DFT results

1. K2CrOF5 [C2/c], neutral O vacancy, 36-atom cell: DFT-r2SCAN computed width of the largest electronic gap close to EF 1.233 eV, computed HOMO-LUMO gap 0.390 eV
2. InAl5P2As4 [Pm]: DFT-r2SCAN computed width of the largest electronic gap close to EF 1.360 eV, computed HOMO-LUMO gap 1.360 eV
3. CrGaB2O6 [R-3], neutral vacancy on the Ga sublattice (V_Ga), 40-atom supercell: mBEEF computed width of the largest electronic gap close to EF 1.819 eV, computed HOMO-LUMO gap 0.436 eV
4. lithium silver gallium sulfide (LiAgGa2S4) [I-4], Au replacing Ag (Au_Ag), 1-in-4 replacement: DFT-HSE06 computed width of the largest electronic gap close to EF 2.877 eV, computed HOMO-LUMO gap 2.877 eV
5. InSiTe3, neutral vacancy on the In sublattice (V_In) in a sheet, 30-atom supercell: DFT-PBEsol (remark: doubtful) computed width of the largest electronic gap close to EF 0.795 eV
6. Cd4Zn4S7Te [Pm], Li replacing Zn (Li_Zn) (site 1 of 4), 1-in-8 replacement: DFT-HSE06 (remark: doubtful) computed width of the largest electronic gap close to EF 1.683 eV
7. manganese sulfide (MnS2), nanosheet: DFT-HSE06 computed width of the largest electronic gap close to EF 0.749 eV, computed HOMO-LUMO gap 0.749 eV, largest atomic spin magnetic moment 3.401 μ_B
8. Cu2SiS3 [Cmc21], Te replacing S (Te_S) (next to 3 Cu and 1 Si), 1-in-18 replacement: DSH computed width of the largest electronic gap close to EF 2.663 eV, computed HOMO-LUMO gap 2.663 eV; vs lab value: undoped Cu2SiS3 (Cc): band gap 2.56 eV (powder)
9. bismuth tantalum oxide (Bi4Ta2O11) [P-1]: ωB97X computed width of the largest electronic gap close to EF 9.024 eV, computed HOMO-LUMO gap 9.024 eV
10. thortveitite-type Sc2Ge2O7 [C2/m], Ir replacing Ge (Ir_Ge), 1-in-6 replacement: DFT-HSE06 (remark: doubtful: the cell isn't fully relaxed) computed width of the largest electronic gap close to EF 2.436 eV, computed HOMO-LUMO gap 2.436 eV, cell spin magnetic moment 1 μ_B, largest atomic spin magnetic moment 0.486 μ_B
11. YLuNb2O8 [P2], neutral Nb vacancy (site 2 of 2), 24-atom cell: DFT-HSE06 computed width of the largest electronic gap close to EF 1.984 eV, computed HOMO-LUMO gap 0.498 eV, cell spin magnetic moment 5 μ_B, largest atomic spin magnetic moment 1.041 μ_B
12. NaBa4CuC2O10 [I-42m]: DFT-PBEsol (remark: doubtful) computed width of the largest electronic gap close to EF 1.742 eV